Computed values

FeRb2F5 [P4/mmm], -1.5% strain applied along the [001] axis; LDA+U; largest spin moment on one atom 4.281 μB [expt.: unstrained FeRb2F5 (Pnma): ordered moment = 3.4 μB (for Fe, extrapolated to low temperature, non-collinear, neutron diffraction)]
KSrP [P4/nmm]; r²SCAN; onset of strong absorption (10 per μm) 2.406 eV; reflectance at 589 nm 24.72 %; refractive index at 589 nm 2.966; extinction coefficient at 589 nm 0.177; refractive index at 193 nm 0.769; extinction coefficient at 193 nm 1.236
Co3TiB2 [P6/mmm]; PET-OMat-S (machine-learned potential); shear modulus (Hill average) 140.6 GPa; Young's modulus (Hill average) 355.4 GPa; elastic constant C11 421.5 GPa; elastic constant C12 114.0 GPa; elastic constant C13 203.0 GPa; elastic constant C33 375.7 GPa
Ni [Fm-3m], +1% biaxial strain in the (110) plane; LDA (VWN); density of states within about 0.2 eV of the Fermi level 1.742 states/eV per atom; mean Fermi velocity 2.741 10⁵ m/s; spin polarisation near the Fermi level -79.65 %; largest spin moment on one atom 0.615 μB [expt.: unstrained Ni (Fm-3m): ordered moment = 0.62 μB (for Ni, neutron scattering)]